First-principles data

Ta₂₄W₇Cu in Fm3̄m, cubic, dilute-limit Cu incorporation / r²SCAN (remark: with the Cu on Ta) / dopant heat of solution ΔH_sol 0.65 eV / dopant solution energy at the solubility limit 0.65 eV / change in supercell volume induced by a single dopant atom -4.9 Å^3
Mg₂Al₂Te₂S₃ in P3̄m1, trigonal / r2SCAN+rVV10 / D_calc 3.49 g/cm^3 / E_hull (compound itself excluded from the hull) 34 meV per atom / E_coh 3.98 eV per atom
ThPdSi in P6₃mc, hexagonal / r²SCAN / ΔHf -0.99 eV per atom
L12 ScPt₃(211) surface in Pm3̄m, cubic / GGA-PBEsol / E_surf 2.39 J/m²
Zn2SnGeAs4 in I-4 / r2SCAN+rVV10 / {001} Wulff area fraction 0.6 %
Sr₃LaV₃O₁₀ in P4/mmm, tetragonal / r²SCAN / shear modulus 96 GPa / Young's modulus E 245 GPa
ScAlCO in P6₃mc, hexagonal / DD-RSH-CAM / calculated difference between the lowest direct and fundamental band gaps (E_dir − Eg) in DD-RSH-CAM 1.30 eV
Li₂ZrN₂ in P3̄m1, trigonal / DFT-LDA / average volume per atom 9.7 Å³/atom
Nb₇Zn₆(101̄7) surface in R3̄m, rhombohedral / r²SCAN / vacuum work function 3.73 eV
Sr₂ThO₄ in Pbam, orthorhombic / GGA-PBEsol / ΔHf -3.27 eV per atom
Ca₂MnO₄ in I4/mmm, tetragonal / r²SCAN / B0 160 GPa
CaGe2 in P-3m1 / r2SCAN+rVV10 / average volume per atom 22.7 Å³/atom
Ta₄GaB in P4/mcc, tetragonal / r²SCAN / shear modulus 147 GPa / Young's modulus E 361 GPa
ScAg₄ in I4/m, tetragonal / r²SCAN / average volume per atom 17.7 Å³/atom; vs measured: volume 17.58 Å³/atom (diffraction)
Mo₃S₇Cl₄ in P2₁/c, monoclinic / r2SCAN+rVV10 / average volume per atom 23.6 Å³/atom; vs measured: volume 23.80 Å³/atom (diffraction)
Cd₂ZnSe₃(100) surface in Imm2, orthorhombic / r2SCAN+rVV10 / ionization potential 5.94 eV